DFT results

When Ca incorporated on the vanadium sublattice in V3Co (space group Pm-3n, no. 223) (1 in 24) is calculated with BEEF-vdW, the density of states within about 0.4 eV of the Fermi level is 1.090 states/eV per atom.
When Sr5V4O15 (space group P-3m1, no. 164) is calculated with PET-OMAD-S (machine-learned potential), the bulk modulus is 130 GPa.
When the (010) surface of AuNi3Sn3 (space group Cm) (10.0 Å film) is calculated with PBEsol, the density of states within about 0.2 eV of the Fermi level is 0.629 states/eV per atom.
We ran r2SCAN on the TaMo6(100) surface (space group I4/mmm, no. 139) (6.3 Å film) (remark: doubtful: the cells may differ in a second way, such as a distortion that only some of them made, so their differences needn't come from the stated change) and found that its surface energy is 3.5 J/m².
When Cd incorporated on the In sublattice in CaLaZnIn (space group F-43m, no. 216) (1 in 8) is calculated with r2SCAN, the density of states within about 0.4 eV of the Fermi level is 0.537 states/eV per atom.
We ran HSE06 on the AuAg2(100) surface (space group Immm, no. 71) (5.7 Å film) (remark: doubtful: it includes the strain energy of another functional's geometry) and found that its surface energy is 1.0 J/m².
When the Pd2AuCu3(110) surface (space group P4/mmm, no. 123) (8.6 Å film) is calculated with r2SCAN, the work function is 5.0 eV.
We ran r2SCAN on the ζ-V4C3(10-11) surface (5.0 Å film) and found that its density of states within about 0.2 eV of the Fermi level is 0.554 states/eV per atom.
When the ordered Cd0.4Zn0.6S0.8Se0.2(100) surface (space group I-4m2, no. 119) (7.9 Å film) is calculated with PBEsol, the ionization energy is 5.8 eV.
We ran PBEsol on the (110) surface of MgScGa (space group F-43m) (9.0 Å film) and found that its electron affinity is 3.8 eV.
When Sr4SbP2 (space group I-42d, no. 122) is calculated with SCAN+rVV10, the density of states within about 0.4 eV of the Fermi level is 0.771 states/eV per atom.
We ran optB88-vdW on the Ba2Si(001) surface (space group Pnma, no. 62) (14.9 Å film) and found that its electron affinity is 2.1 eV.
When Si incorporated on the Al sublattice (site 2 of 2) in InAlO3 (space group R3, no. 146) (1 in 8) is calculated with HSE06 (remark: doubtful: it includes the strain energy of another functional's geometry), the substitution energy is 2.6 eV.
We ran SOGGA on CoPd3Ni4 (space group I4/mmm) and found that its magnetic moment is 0.7 μB per atom.
We ran LDA on the (001) surface of Nb2W (space group I4/mmm) (9.7 Å film) and found that its density of states within about 0.2 eV of the Fermi level is 1.345 states/eV per atom.
We ran r2SCAN on neutral Co on the Mn site in MnRuCoGa (space group F-43m, no. 216) (32-atom cell, from the pure elements) and found that its formation energy is 0.5 eV.
We ran PBEsol on neutral interstitial He in Sc5CuS8 (space group F-43m, no. 216) (28-atom cell) and found that its theoretical widest gap near the Fermi level is 0.930 eV and its theoretical gap between filled and empty levels is 0.930 eV.
We ran HSE06 on Co incorporated on the Zn sublattice (site 1 of 2) in α-Zn3V2O8 (1 in 6) and found that its theoretical widest gap near the Fermi level is 3.824 eV, its theoretical gap between filled and empty levels is 3.824 eV, its net spin moment of the cell is 3 μB and its largest spin moment on one atom is 2.685 μB. Experimentally, undoped Zn3V2O8 (Cmce) has a band gap of 2.96 eV (powder, UV-vis absorption edge with integrating sphere).
We ran r2SCAN+SOC on the YScInAl(110) surface (space group F-43m, no. 216) (5.0 Å film) and found that its density of states within about 0.2 eV of the Fermi level is 0.929 states/eV per atom.
When K2MnH6 (space group Fm-3m, no. 225) is calculated with MS0 (remark: doubtful: it includes the strain energy of another functional's geometry), the formation energy is -0.3 eV per atom.
We ran sX-LDA on the Li2WO4-IV(001) surface (12.5 Å film) and found that its ionization energy is 8.6 eV.
When neutral interstitial H in MoNi8 (space group I4/mmm, no. 139) (27-atom cell) is calculated with HSE06, the density of states within about 0.4 eV of the Fermi level is 0.630 states/eV per atom.
When Nb2ZnAl3 (space group P63/mmc, no. 194) is calculated with PBEsol, the density of states within about 0.4 eV of the Fermi level is 0.379 states/eV per atom, the shear modulus (Hill average) is 106.4 GPa, the Young's modulus (Hill average) is 258.9 GPa, the elastic constant C11 is 296.5 GPa, the elastic constant C12 is 72.46 GPa and the elastic constant C13 is 81.72 GPa.
When the Rb2PdP2(100) surface (space group Cmcm, no. 63) (13.0 Å film) is calculated with HSEsol, the electron affinity is 1.7 eV.
When Cu incorporated on the Fe sublattice in Ba3CaFe2O9 (space group P-3m1, no. 164) (1 in 6) is calculated with HSE06, the theoretical gap between filled and empty levels is 1.073 eV, the net spin moment of the cell is 3 μB and the largest spin moment on one atom is 2.725 μB.
When Pt6CuAgZn (space group Fmm2, no. 42) is calculated with HSE06, the volume is 15 Å³ per atom.
When ordered Cd0.8Hg0.2Se0.4Te0.6 (space group R3m, no. 160) is calculated with Stillinger-Weber (force field), the volume is 31 Å³ per atom.
When As incorporated on the Mn sublattice in orthorhombic MnAl6 (1 in 4) is calculated with optPBE-vdW, the density of states within about 0.4 eV of the Fermi level is 0.419 states/eV per atom.
When a neutral vacancy on the Al sublattice (site 2 of 2) in BaAl4O7 (space group C2/c, no. 15) (48-atom cell, from the pure elements) is calculated with WC (remark: doubtful: it includes the strain energy of another functional's geometry), the formation energy is 13.3 eV.
We ran rMS-RPBEl on Zr incorporated on the Fe sublattice in L21 FeCo2Ge (1 in 8) (remark: doubtful: it includes the strain energy of another functional's geometry) and found that its substitution energy is -0.2 eV.
When the (010) surface of RbGeF2Cl (space group P21/m) (9.0 Å film) is calculated with PBEsol, the ionization energy is 5.6 eV.
We ran r2SCAN on Cd2Zn4STe4Se (space group Cm, no. 8) and found that its hole mass (harmonic mean over directions) is 0.250 m_e and its energy of mixing from Cd2Zn4STe5 and Cd2Zn4SSe5 in the Cm structure is 15.20 meV/atom.